First-principles data

When hexagonal Li3P (space group P6/mmm, #191) is calculated with GGA-PBEsol (remark: doubtful), the softest optical mode frequency at q = 0 (negative if unstable) is 66.86 cm^-1. We ran HSE06@PBE on InB3N4 (space group P-43m) and found that its calculated E_gap is 4.69 eV. We ran PBE+D3 on trigonal CaCd2P2 (space group P-3m1, #164) (under biaxial strain of +2% in the (0001) plane, other dimensions fixed) and found that its direction-averaged hole mass m_h (harmonic mean) is 0.381 mₑ. We ran r²SCAN on monoclinic In2GaAl3P6 (space group Cm, #8) (in the In2GaAl3As6 lattice) and found that its calculated direct gap E_g,dir is 1.300 eV. We ran GGA-PBE on tetragonal BaIn4Si3 (space group P4/mmm, #123) (uniaxial [100] strain of +0.8%) and found that its calculated E_gap is 0.00 eV. We ran PBE+D4 on tetragonal ordered InP0.8As0.2 (space group I-4m2, #119) (ε_biax = -0.75% in the (001) plane) and found that its calculated direct gap E_g,dir is 0.342 eV. When InAl3O6 (space group R3) (+0.8% biaxial strain in the (0001) plane) is calculated with HSE06@PBE, the calculated E_gap is 5.30 eV. When tetragonal MnCoPd3Cu3 (space group P-4m2, #115) is calculated with SCAN, the magnetization M is 0.90 Bohr magnetons per atom. We ran GGA-PBE on rock salt GeSe and found that its mean atomic volume is 22.7 Å³/atom. Experimentally, GeSe (Pnma) has a volume of 22.57 Å³/atom (diffraction). When cubic LaCoO3 (at a pressure of 2.5 GPa) is calculated with HSEsol (remark: doubtful), the magnetization M is 0.00 Bohr magnetons per atom. When LaCoO3 (phase not stated) is measured, the saturation moment per atom is 0.14 μB (epitaxial film under tensile strain). When orthorhombic MgZnSSe (space group Pmm2, #25) (uniaxial [001] strain of +1%) is calculated with r2SCANh, the calculated E_gap is 3.12 eV. We ran GGA-PBE on monoclinic TiSiO4 (space group C2, #5) and found that its calculated direct gap E_g,dir is 3.543 eV. When rhombohedral FeCoNi2 (space group R-3m, #166) (ε_biax = -0.5% in the (0001) plane) is calculated with r²SCAN, the N(E) within ~0.2 eV of E_F is 0.883 states/eV per atom, the mean magnitude of the group velocity on the Fermi surface is 3.594 10⁵ m/s, the spin polarization near E_F is -70.61 % and the maximum spin magnetic moment on a single atom is 2.768 μ_B. When Co2NiCu2 (space group Immm) is calculated with WC, the magnetization M is 0.71 Bohr magnetons per atom. When monoclinic MnFe2Ni3 (space group P2/m, #10) (ε_biax = -2.25% in the (001) plane) is calculated with SevenNet-l3i5 (machine-learned potential), the E_strained − E_unstrained is 15.77 meV/atom and the mean biaxial stress (tension positive) is -10.44 GPa. We ran HSE06@PBE on tetragonal PbFCl (space group P4/nmm, #129) (in the BaFCl lattice) and found that its calculated E_gap is 4.24 eV. Measurements on unstrained PbFCl (P4/nmm) find a band gap of 5.2 eV (single crystal, reflection spectroscopy). We ran r²SCAN on rhombohedral Mg2Zn5O7 (space group R3m, #160) and found that its mean atomic volume is 11.9 Å³/atom. We ran WC on trigonal Pt2Cu3 (space group P-3m1, #164) (remark: doubtful) and found that its N(E) within ~0.2 eV of E_F is 0.753 states/eV per atom. When tetragonal ZrTaCu2 (space group P4mm, #99) is calculated with PET-OMat-S (machine-learned potential) (remark: without LO-TO splitting), the highest phonon wavenumber at q = 0 (without LO–TO splitting) is 212 cm^-1. When tetragonal ordered Hf0.75Zr0.25O2 (space group P-42m, #111) is calculated with revPBE, the calculated direct gap E_g,dir is 4.578 eV. When trigonal WMo3S7Se (space group P3m1, #156) is calculated with GGA-PBEsol, the direction-averaged hole mass m_h (harmonic mean) is 0.935 mₑ. We ran MACE-MPA-0 (machine-learned potential) on cubic KBiSn2O6 (space group Fm-3m, #225) (remark: without LO-TO splitting) and found that its highest phonon wavenumber at q = 0 (without LO–TO splitting) is 820 cm^-1. We ran revPBE+D3(BJ) on CdZnGeO4 (space group Imma) (+0.5% biaxial strain in the (010) plane) and found that its calculated direct gap E_g,dir is 1.095 eV. When NbPO5 (space group P4/nmm) (-2% biaxial strain in the (001) plane) is calculated with GGA-PBE, the E_strained − E_unstrained is 9.065 meV/atom and the mean biaxial stress (tension positive) is -5.538 GPa. When tetragonal SrAl2HfO6 (space group P4/mmm, #123) is calculated with revTPSS (remark: doubtful: it includes the strain energy of another functional's geometry), the heat of formation is -3.01 eV atom⁻¹. We ran GGA-PBEsol on rhombohedral Sb (space group R-3m) (-0.75% uniaxial strain along [0001]) (remark: doubtful: the k-mesh, or the interpolation on it, may be too coarse) and found that its N(E) within ~0.2 eV of E_F is 0.089 states/eV per atom. When orthorhombic HfW2TiO8 (space group Pmmm, #47) is calculated with PET-OMat-S (machine-learned potential) (remark: doubtful: it relaxed to a cell whose proportions differ from the given one's by over 8%; without LO-TO splitting), the highest phonon wavenumber at q = 0 (without LO–TO splitting) is 799 cm^-1. When orthorhombic Zr2HfTaGe4 (space group Pmmm, #47) is calculated with GGA-PBE, the a is 3.896 Å, the b is 4.974 Å, the length of lattice vector c is 7.682 Å, the density is 9.286 g/cm³, the average nearest-neighbor distance is 2.726 Å and the minimum distance from Zr to its nearest neighbors is 2.727 Å. When Zr2HfN3 (space group P-3m1) is calculated with r²SCAN, the mean atomic volume is 11.9 Å³/atom. When rhombohedral HfFeNO (space group R3m, #160) is calculated with MACE-MPA-0 (machine-learned potential), the mean atomic volume is 11.8 Å³/atom. When tetragonal Pt4AgCuIn2 (space group P4/mmm, #123) (uniaxial [110] strain of -3%) is calculated with DFT-LDA, the a is 3.973 Å, the length of lattice vector c is 7.744 Å, the density is 16.06 g/cm³, the average nearest-neighbor distance is 2.736 Å, the minimum distance from Pt to its nearest neighbors is 2.726 Å and the d_max from Pt to its first coordination shell is 2.853 Å. When monoclinic Zn2AsBr (space group P2, #3) (ε_biax = +0.8% in the (001) plane) is calculated with PBE+D3(BJ), the a is 7.101 Å, the b is 4.142 Å, the length of lattice vector c is 9.348 Å, the density is 5.175 g/cm³, the average nearest-neighbor distance is 2.421 Å and the minimum distance from As to its nearest neighbors is 2.378 Å.